Computed values

## Nb₂TaN₃ (space group C2/m), external pressure of 5 GPa
GGA-PBE results
a-axis length: 5.423 Å
b-axis length: 9.264 Å
lattice parameter c: 5.379 Å
crystal density: 10.62 g/cm³
average nearest-neighbor distance: 2.173 Å
shortest N–neighbor distance in the first coordination shell: 2.152 Å

## Cu₃Co₂ (space group R3̄m), biaxial ε∥ = -1.5%, (0001) plane
DFT-LDA results
mean density of states in a window of roughly ±0.2 eV centred on EF: 0.954 states/eV per atom
degree of spin polarisation around EF: -54.25 %
highest spin moment of any atom: 1.367 μB

## ordered CuCl₀.₈Br₀.₂ (space group I4/mmm)
PBE+D3(BJ) results
remark: doubtful: it includes the strain energy of another functional's geometry
formation energy: -0.25 eV per atom

## VScBr₆ (space group P3̄1m), keeping the ScVCl₆ lattice
PBE+D3(BJ) results
mean density of states in a window of roughly ±0.2 eV centred on EF: 0.663 states/eV per atom
degree of spin polarisation around EF: 100 %
highest spin moment of any atom: 1.687 μB

## ordered AlAs₀.₅Sb₀.₅ (space group P4̄m2)
MACE-MPA-0 (machine-learned potential) results
C44: 38.31 GPa
ν_VRH: 0.297
empirical Vickers hardness estimate: 4.272 GPa
longitudinal wave velocity of the polycrystalline aggregate: 4.982 km s⁻¹
polycrystalline transverse sound velocity: 2.677 km s⁻¹
Debye temperature (elastic): 299.0 K

## AuAgSn3 (space group C2)
GGA-PBEsol results
cell volume per atom: 23.7 Å³ per atom

## ordered Si₀.₅Ge₀.₂₅Sn₀.₂₅ (space group R3m)
GGA-PBE results
a-axis length: 4.112 Å
lattice parameter c: 20.34 Å
crystal density: 4.140 g/cm³
average nearest-neighbor distance: 2.477 Å
shortest Ge–neighbor distance in the first coordination shell: 2.421 Å
maximum distance from Ge to its first-shell neighbors: 2.589 Å

## ZnRh2O4 (space group Fd-3m)
GGA-PBE results
remark: doubtful
low-frequency dielectric constant: 13.0

## Au₄Ag₂PtNi (space group P4/mmm)
GGA-PBEsol results
crystal density: 16.43 g/cm³
average nearest-neighbor distance: 2.741 Å
a-axis length: 4.664 Å
lattice parameter c: 11.69 Å
d_avg (Au site to first-shell neighbours): 2.900 Å

## barium tetrafluorostannate (space group P4/nmm)
rev-vdW-DF2 results
crystal density: 5.279 g/cm³
average nearest-neighbor distance: 2.344 Å
a-axis length: 4.392 Å
lattice parameter c: 10.83 Å
avg. NN distance at the Ba site (4 neighbors): 2.643 Å
expt.: density 5.15 g/cm³ (tetragonal, X-ray density), a = 4.352 Å (298 K, neutron powder diffraction)

## L12 Ni3Mn (space group Pm-3m)
GGA-PBEsol results
formation energy: -0.09 eV per atom

## Mg3Zn2O5 (space group R-3m)
GGA-PBEsol results
a-axis length: 3.000 Å
lattice parameter c: 36.53 Å
crystal density: 4.962 g/cm³
average nearest-neighbor distance: 2.109 Å
shortest Mg–neighbor distance in the first coordination shell: 2.100 Å
maximum distance from Mg to its first-shell neighbors: 2.116 Å

## PdCo (space group R3̄m), +2% uniaxial deformation along [0001]
GGA-PBE results
magnetic moment: 1.09 μB/atom
expt.: unstrained PdCo (Fm-3m): saturation moment per atom 1.16 μB (extrapolated to 0 K and infinite field, magnetic induction)

## boron nitride (space group Fmm2)
PBE0@PBE results
calculated band gap: 5.34 eV
expt.: BN (hexagonal, P63/mmc): band gap 5.8 eV (direct)

## TiNiNa₂O₄ (space group P2/m), biaxial ε∥ = -0.75%, (100) plane
CHGNet 0.3.0 (machine-learned potential) results
cell volume per atom: 10.7 Å³ per atom

## double perovskite strontium magnesium tungstate (space group I4/m), +1% uniaxial deformation along [001]
DFT-LDA results
remark: doubtful
directionally averaged hole effective mass (harmonic mean): 2.001 m_e

## AgScS₂ (space group R3m)
DFT-LDA results
directionally averaged hole effective mass (harmonic mean): 0.410 m_e

## TaAlMg₂O₆ (space group Fm3̄m)
GGA-PBE results
remark: doubtful
directionally averaged hole effective mass (harmonic mean): 1.438 m_e

## Zn₄CdS₃Se₂ (space group R3m)
PET-MAD-S 1.6 (machine-learned potential) results
bulk elastic modulus: 65 GPa

## Nb₂Ti₂HfN₅ (space group R3m), -2% uniaxial deformation along [112̄0]
GGA-PBEsol results
mean density of states in a window of roughly ±0.2 eV centred on EF: 0.368 states/eV per atom
energy relative to the unstrained structure: 5.526 meV per atom
axial stress under uniaxial loading (tensile positive): -8.366 GPa

## Ga₅InAs₆ (space group Pmm2), [001]–[100] shear strain: +2.25%
MACE-MPA-0+D3(BJ) (machine-learned potential) results
energy relative to the unstrained structure: 1.685 meV per atom
τ_shear: 1.007 GPa

## Al₂Ir (space group P4/mmm), +1% uniaxial deformation along [110]
GGA-PBEsol results
lowest zone-center optical phonon frequency (negative if imaginary): 186.0 cm⁻¹

## fcc titanium
DFT-LDA results
mean density of states in a window of roughly ±0.2 eV centred on EF: 1.659 states/eV per atom
average electron speed at the Fermi level: 3.610 10⁵ m/s

## AlBiO₃ (space group I4/mcm)
GGA-PBE results
calculated Eg (direct): 1.763 eV